DFT results

titanium cobalt arsenide TiCoAs (space group Pnma) | r²SCAN | principal component of the electric field gradient at the titanium site -2.42 ×10²¹ V/m² | η of the EFG at Ti 0.12 | Ti NQCC (absolute value) 14.4 MHz | highest pure quadrupole resonance frequency of titanium 3.09 MHz | principal component of the electric field gradient at the cobalt site 1.24 ×10²¹ V/m² | η of the EFG at Co 0.39
YPd2Zn3 (space group P6/mmm) | r²SCAN | principal component of the electric field gradient at the yttrium site 10.2 ×10²¹ V/m² | η of the EFG at Y 0.00 | principal component of the electric field gradient at the zinc site 5.71 ×10²¹ V/m² | η of the EFG at Zn 0.74 | Zn NQCC (absolute value) 16.9 MHz | highest pure quadrupole resonance frequency of zinc 4.65 MHz
BaCu6As4 (space group I4/mmm) | r²SCAN | principal component of the electric field gradient at the barium site -2.64 ×10²¹ V/m² | η of the EFG at Ba 0.00 | Ba NQCC (absolute value) 15.1 MHz | highest pure quadrupole resonance frequency of barium 7.54 MHz
intermetallic BaNiIn$_{4}$ (space group Cmcm) | r²SCAN | principal component of the electric field gradient at the barium site 5.56 ×10²¹ V/m² | η of the EFG at Ba 0.76 | Ba NQCC (absolute value) 31.7 MHz | highest pure quadrupole resonance frequency of barium 17.3 MHz | principal component of the electric field gradient at the nickel site -0.82 ×10²¹ V/m² | η of the EFG at Ni 0.18
chromium aluminum carbide Cr$_{3}$AlC (space group Pm$\bar{3}$m) | r²SCAN | principal component of the electric field gradient at the chromium site -6.64 ×10²¹ V/m² | η of the EFG at Cr 0.00 | Cr NQCC (absolute value) 24.1 MHz | highest pure quadrupole resonance frequency of chromium 12.0 MHz | principal component of the electric field gradient at the aluminum site 0.00 ×10²¹ V/m² | principal component of the electric field gradient at the carbon site 0.00 ×10²¹ V/m²
potassium sodium zinc oxide K$_{7}$NaZn$_{2}$O$_{6}$ (space group P$\bar{1}$) | r²SCAN | principal component of the electric field gradient at the sodium site 1.31 ×10²¹ V/m² | η of the EFG at Na 0.01 | Na NQCC (absolute value) 3.29 MHz | highest pure quadrupole resonance frequency of sodium 1.65 MHz
NiSbTe (space group Pmn2$_{1}$) | r²SCAN | principal component of the electric field gradient at the nickel site 2.06 ×10²¹ V/m² | η of the EFG at Ni 0.06 | Ni NQCC (absolute value) 8.06 MHz | highest pure quadrupole resonance frequency of nickel 4.03 MHz | principal component of the electric field gradient at the antimony site 24.6 ×10²¹ V/m² | η of the EFG at Sb 0.03
Zr$_{3}$N$_{2}$S (space group P6$_{3}$/mmc) | r²SCAN | principal component of the electric field gradient at the nitrogen site -0.34 ×10²¹ V/m² | η of the EFG at N 0.00 | N NQCC (absolute value) 0.166 MHz | highest pure quadrupole resonance frequency of nitrogen 0.125 MHz | principal component of the electric field gradient at the sulfur site 4.53 ×10²¹ V/m² | η of the EFG at S 0.00
In9Ga2Sn (space group P4/mmm) | r²SCAN | principal component of the electric field gradient at the gallium site 1.12 ×10²¹ V/m² | η of the EFG at Ga 0.10 | Ga NQCC (absolute value) 4.62 MHz | highest pure quadrupole resonance frequency of gallium 2.31 MHz | principal component of the electric field gradient at the tin site 5.82 ×10²¹ V/m² | η of the EFG at Sn 0.02
sodium iron oxide Na$_{4}$FeO$_{3}$ (space group Cc) | r2SCAN+U | principal component of the electric field gradient at the iron site 6.64 ×10²¹ V/m² | η of the EFG at Fe 0.88
lanthanum magnesium rhodium oxide La$_{2}$MgRhO$_{6}$ (space group P2$_{1}$/c) | r²SCAN | principal component of the electric field gradient at the lanthanum site -10.5 ×10²¹ V/m² | η of the EFG at La 0.62 | La NQCC (absolute value) 52.3 MHz | highest pure quadrupole resonance frequency of lanthanum 10.7 MHz | principal component of the electric field gradient at the magnesium site 0.43 ×10²¹ V/m² | η of the EFG at Mg 0.81
tetragonal perovskite KNbO$_{3}$ | r²SCAN | principal component of the electric field gradient at the potassium site 0.021 ×10²¹ V/m² | η of the EFG at K 0.00 | K NQCC (absolute value) 0.031 MHz | highest pure quadrupole resonance frequency of potassium 0.015 MHz | principal component of the electric field gradient at the niobium site 5.73 ×10²¹ V/m² | η of the EFG at Nb 0.00; vs expt.: KNbO3 (Amm2): field gradient asymmetry 0.8 (for Nb)
intermetallic Ba$_{3}$Ru$_{4}$Ga$_{4}$ (space group I$\bar{4}$3m) | r²SCAN | principal component of the electric field gradient at the barium site -13.9 ×10²¹ V/m² | η of the EFG at Ba 0.00 | Ba NQCC (absolute value) 79.4 MHz | highest pure quadrupole resonance frequency of barium 39.7 MHz | principal component of the electric field gradient at the ruthenium site -7.77 ×10²¹ V/m² | η of the EFG at Ru 0.00
intermetallic BaY$_{4}$In$_{5}$ (space group P4/mmm) | r²SCAN | principal component of the electric field gradient at the barium site -9.25 ×10²¹ V/m² | η of the EFG at Ba 0.00 | Ba NQCC (absolute value) 52.8 MHz | highest pure quadrupole resonance frequency of barium 26.4 MHz
cesium sodium tin chloride CsNa$_{2}$Sn$_{2}$Cl$_{7}$ (space group Imm2) | r2SCAN+rVV10 | principal component of the electric field gradient at the cesium site -1.50 ×10²¹ V/m² | η of the EFG at Cs 0.28 | Cs NQCC (absolute value) 0.124 MHz | highest pure quadrupole resonance frequency of cesium 0.026 MHz | principal component of the electric field gradient at the sodium site 0.26 ×10²¹ V/m² | η of the EFG at Na 0.66
Sr$_{3}$SbSe$_{4}$ (space group I4/mmm) | r2SCAN+rVV10 | principal component of the electric field gradient at the antimony site 40.4 ×10²¹ V/m² | η of the EFG at Sb 0.00 | Sb NQCC (absolute value) 531 MHz | highest pure quadrupole resonance frequency of antimony 159 MHz
rubidium potassium mercury fluoride Rb$_{2}$KHgF$_{5}$ (space group Immm) | r²SCAN | principal component of the electric field gradient at the rubidium site -5.99 ×10²¹ V/m² | η of the EFG at Rb 0.02 | Rb NQCC (absolute value) 19.3 MHz | highest pure quadrupole resonance frequency of rubidium 9.67 MHz | principal component of the electric field gradient at the potassium site 1.24 ×10²¹ V/m² | η of the EFG at K 0.88
intermetallic SrAg$_{2}$Al (space group Pnma) | r²SCAN | principal component of the electric field gradient at the aluminum site 1.92 ×10²¹ V/m² | η of the EFG at Al 0.10 | Al NQCC (absolute value) 6.81 MHz | highest pure quadrupole resonance frequency of aluminum 2.04 MHz
K$_{2}$TeI$_{6}$ (space group P2$_{1}$/c) | r2SCAN+rVV10 | principal component of the electric field gradient at the potassium site -0.46 ×10²¹ V/m² | η of the EFG at K 0.15 | K NQCC (absolute value) 0.674 MHz | highest pure quadrupole resonance frequency of potassium 0.338 MHz | principal component of the electric field gradient at the tellurium site 1.94 ×10²¹ V/m² | η of the EFG at Te 0.69
intermetallic ScZnIn (space group Imm2) | r²SCAN | principal component of the electric field gradient at the zinc site 2.22 ×10²¹ V/m² | η of the EFG at Zn 0.12 | Zn NQCC (absolute value) 6.54 MHz | highest pure quadrupole resonance frequency of zinc 1.96 MHz | principal component of the electric field gradient at the indium site 11.7 ×10²¹ V/m² | η of the EFG at In 0.05
intermetallic WPt$_{6}$Cu (space group P4/mmm) | r²SCAN | principal component of the electric field gradient at the tungsten site 2.97 ×10²¹ V/m² | η of the EFG at W 0.00 | principal component of the electric field gradient at the copper site 2.57 ×10²¹ V/m² | η of the EFG at Cu 0.00 | Cu NQCC (absolute value) 13.7 MHz | highest pure quadrupole resonance frequency of copper 6.83 MHz
lanthanum lead antimonide La$_{5}$Pb$_{3}$Sb (space group P6$_{3}$/mcm) | r²SCAN | principal component of the electric field gradient at the lead site 20.9 ×10²¹ V/m² | η of the EFG at Pb 0.00 | principal component of the electric field gradient at the antimony site 6.22 ×10²¹ V/m² | η of the EFG at Sb 0.00 | Sb NQCC (absolute value) 81.7 MHz | highest pure quadrupole resonance frequency of antimony 24.5 MHz
NaIn(IO$_{3}$)$_{4}$ (space group P2$_{1}$/c) | r2SCAN+rVV10 | principal component of the electric field gradient at the sodium site -1.34 ×10²¹ V/m² | η of the EFG at Na 0.84 | Na NQCC (absolute value) 3.36 MHz | highest pure quadrupole resonance frequency of sodium 1.87 MHz | principal component of the electric field gradient at the indium site -4.58 ×10²¹ V/m² | η of the EFG at In 0.73
intermetallic Tm$_{2}$Ni$_{2}$Al (space group Immm) | r²SCAN | principal component of the electric field gradient at the nickel site 4.91 ×10²¹ V/m² | η of the EFG at Ni 0.05 | Ni NQCC (absolute value) 19.2 MHz | highest pure quadrupole resonance frequency of nickel 9.62 MHz | principal component of the electric field gradient at the aluminum site 2.21 ×10²¹ V/m² | η of the EFG at Al 0.59
La2Ag3 (space group I4/mmm) | r²SCAN | principal component of the electric field gradient at the lanthanum site -4.77 ×10²¹ V/m² | η of the EFG at La 0.00 | La NQCC (absolute value) 23.8 MHz | highest pure quadrupole resonance frequency of lanthanum 5.09 MHz
K2Pd2US4 (space group C2/m) | r²SCAN | principal component of the electric field gradient at the potassium site -1.64 ×10²¹ V/m² | η of the EFG at K 0.05 | K NQCC (absolute value) 2.40 MHz | highest pure quadrupole resonance frequency of potassium 1.20 MHz
Zr6CuC4 (space group Cmcm) | r²SCAN | principal component of the electric field gradient at the copper site -4.98 ×10²¹ V/m² | η of the EFG at Cu 0.30 | Cu NQCC (absolute value) 26.5 MHz | highest pure quadrupole resonance frequency of copper 13.5 MHz
GdCrON (space group Pca21) | r²SCAN | principal component of the electric field gradient at the nitrogen site -0.72 ×10²¹ V/m² | η of the EFG at N 0.72 | N NQCC (absolute value) 0.358 MHz | highest pure quadrupole resonance frequency of nitrogen 0.333 MHz
intermetallic VNi$_{2}$Ir (space group I$\bar{4}$m2) | r²SCAN | principal component of the electric field gradient at the vanadium site -2.30 ×10²¹ V/m² | η of the EFG at V 0.00 | V NQCC (absolute value) 2.89 MHz | highest pure quadrupole resonance frequency of vanadium 0.620 MHz
ordered Ba$_{0.5}$Sr$_{0.5}$Bi$_{2}$ (space group Pm) | r2SCAN+rVV10 | principal component of the electric field gradient at the barium site 3.38 ×10²¹ V/m² | η of the EFG at Ba 0.18 | Ba NQCC (absolute value) 19.3 MHz | highest pure quadrupole resonance frequency of barium 9.70 MHz | principal component of the electric field gradient at the strontium site 1.53 ×10²¹ V/m² | η of the EFG at Sr 0.34
intermetallic VRh$_{2}$Ir (space group Cmcm) | r²SCAN | principal component of the electric field gradient at the vanadium site -1.60 ×10²¹ V/m² | η of the EFG at V 0.17 | V NQCC (absolute value) 2.01 MHz | highest pure quadrupole resonance frequency of vanadium 0.429 MHz | principal component of the electric field gradient at the rhodium site -2.59 ×10²¹ V/m² | η of the EFG at Rh 0.93
LaRh$_{6}$SiSb$_{3}$ (space group P$\bar{6}$m2) | r²SCAN | principal component of the electric field gradient at the lanthanum site -4.05 ×10²¹ V/m² | η of the EFG at La 0.00 | La NQCC (absolute value) 20.2 MHz | highest pure quadrupole resonance frequency of lanthanum 4.33 MHz | principal component of the electric field gradient at the silicon site -0.09 ×10²¹ V/m² | η of the EFG at Si 0.00